Simulation summary

[DFT (LDA)] GeBiSbTe4 (R3m), sheet, 1 layer (remark: doubtful): electron affinity (EA) = 4.36 eV
[HSE06@PBE] hafnium silicate (Cmmm), (0 1 0)-oriented surface, 9.8 Å slab: electron affinity (EA) = 5.13 eV
[DFT (PBEsol)] zirconium titanate (Pmn2_1), (1 0 0)-oriented surface, 3.9 Å slab: electron affinity (EA) = 3.36 eV
[DFT (r2SCAN)] chromium niobate (I-4m2), (1 0 0)-oriented surface, 7.7 Å slab: electron affinity (EA) = 4.28 eV
[PBEsol+D3(BJ)] 2H-SnS2 (P-3m1), sheet, 1 layer: electron affinity (EA) = 5.16 eV; vs measured: SnS2 (P-3m1): electron affinity = 4.16 eV (single crystal, 300 K, slight surface contamination, possible band bending, XPS and IPES)
[PBEsol0] SiGe (P3m1), (11-20)-oriented surface, 6.0 Å layer with hydrogen surface passivation: electron affinity (EA) = 2.72 eV
[DFT (LDA)] gallium antimonide, (1 1 0)-oriented surface, 13.0 Å slab: electron affinity (EA) = 4.19 eV; vs measured: electron affinity = 4.06 eV (single crystal, (110) face, photoelectric threshold minus gap)
[optB88-vdW] In2PAs (P3m1), (11-20)-oriented surface, 6.3 Å slab: electron affinity (EA) = 4.17 eV
[HSE06@PBE] hexagonal zinc sulphide, (11-20)-oriented surface, 7.7 Å slab: electron affinity (EA) = 3.29 eV; vs measured: ZnS (cubic, F-43m): electron affinity = 3.9 eV (298 K)
[rSCAN] Li2SbNbO6 (R-3), (11-20)-oriented surface, 10.4 Å slab: electron affinity (EA) = 5.07 eV
[DFT (PBE)] herzenbergite (tin monosulfide), (1 1 0)-oriented surface, 7.6 Å slab: electron affinity (EA) = 4.05 eV; vs measured: SnS (Pnma): electron affinity = 3.65 eV (single crystal, 300 K, XPS and IPES)
[optB88-vdW] indium monoselenide (R3m), sheet, 2 layers thick: electron affinity (EA) = 5.06 eV; vs measured: InSe (layered, R3m): electron affinity = 4.45 eV (few layers)
[DFT (LDA)] CSi3 (P3m1), (11-20) surface, 6.7 Å film: electron affinity (EA) = 4.61 eV
[PBE+rVV10L] rock-salt TlBr (Fm-3m), (001) surface, 16.9 Å film: electron affinity (EA) = 3.05 eV
[DFT (PBE)] 3C-silicon carbide (F-43m), (1 1 0)-oriented surface, 4.6 Å layer with hydrogen surface passivation: electron affinity (EA) = 2.31 eV
[r2SCAN+D3(BJ)] delta-gallium selenide, sheet, 3 layers thick: electron affinity (EA) = 3.87 eV; vs measured: GaSe (phase not stated): electron affinity = 3.35 eV
[DFT (LDA)] ZrTiP2Cl2, Ga_Ti defect in a sheet, site fraction 1/6 (remark: doubtful): electron affinity (EA) = 6.05 eV
[DFT (r2SCAN)] AlVC2 (R3m), (11-20) surface, 9.8 Å film: electron affinity (EA) = 3.79 eV
[r2SCAN+rVV10] BiSbTe3 (C2/m), sheet, 2 layers thick: electron affinity (EA) = 4.31 eV
[DFT (PBE)] thallium pyrovanadate (P-3m1), (10-10)-oriented surface, 10.5 Å slab: electron affinity (EA) = 3.00 eV
[DFT (r2SCAN)] Hg2AsI (R3m), (11-20)-oriented surface, 8.9 Å slab: electron affinity (EA) = 3.73 eV
[DFT (r2SCAN)] zirconium germanate (Cmmm), (0 1 0)-oriented surface, 6.8 Å slab: electron affinity (EA) = 5.38 eV
[PBE+D3(BJ)] In3Ga3Se2Te4 (Cm), sheet, 2 layers (remark: doubtful): electron affinity (EA) = 4.11 eV
[DFT (PBEsol)] hafnia (Pca2_1), (1 0 0)-oriented surface, 10.4 Å slab: electron affinity (EA) = 3.17 eV; vs measured: HfO2 (phase not stated): electron affinity = 2.5 eV